YBiO3 in C2/c, point defect As_{Bi}, substitution level 1/8 by HSE -> computed max. energy gap near E_F 4.246 eV, computed HOMO-LUMO energy gap ΔE_HL 4.246 eV [observed: YBiO3 (defective fluorite-type cubic, Fm-3m): smallest direct gap = 3.6 eV (film, spectroscopic ellipsometry and optical transmission)]
Ta9As2Te16 in P1, near configuration by HSE06+D3(BJ) -> density of states N(E) averaged over approximately E_F ± 0.4 eV 0.314 states/eV per atom
ScAsSe in Pnma, (001) surface plane, slab thickness = 9.0 Å by r²SCAN -> computed E_g (direct) 0.460 eV
Zr2TiNbN4 in P4mm, (110) surface plane, slab thickness = 11.1 Å by rev-vdW-DF2 -> density of states N(E) averaged over approximately E_F ± 0.2 eV 0.378 states/eV per atom
Hf5Nb3CN7 in Pm, point defect Va_{Nb}[0] (site 3 of 3), simulation box of 32 atoms by mTASK -> density of states N(E) averaged over approximately E_F ± 0.4 eV 0.251 states/eV per atom
Sc5As2Se2 in Cmce by r²SCAN -> density of states N(E) averaged over approximately E_F ± 0.4 eV 0.753 states/eV per atom
LaYBi in P4/nmm, (100) surface plane, slab thickness = 9.2 Å by GGA-PBEsol -> surface energy σ 1.00 J/m^2
WFe2Ni in I-4m2, (100) surface plane, slab thickness = 5.4 Å by GGA-PBEsol -> surface energy σ 3.31 J/m^2
TiNiSnS3 in P21/m, sheet, 2-layer-thick film by r²SCAN -> electron work function 4.02 eV
ordered NbAs0.25P0.75 in Cm, point defect Va_{Nb}[0] (site 1 of 8), simulation box of 32 atoms by HSE03 -> density of states N(E) averaged over approximately E_F ± 0.4 eV 0.367 states/eV per atom
Cr2Nb2C3Si in P3m1 by PBEsol+DMFT -> highest long-lived on-site d-electron moment in the paramagnetic (PM) phase 1.406 μB, maximum equal-time d-shell moment 2.293 μB
Sr2ZnTe2F2 in P-4m2, point defect O_{F} (site 2 of 2), substitution level 1/8 by r²SCAN -> total spin magnetic moment of the cell 1 μB, maximum local spin moment 0.079 μB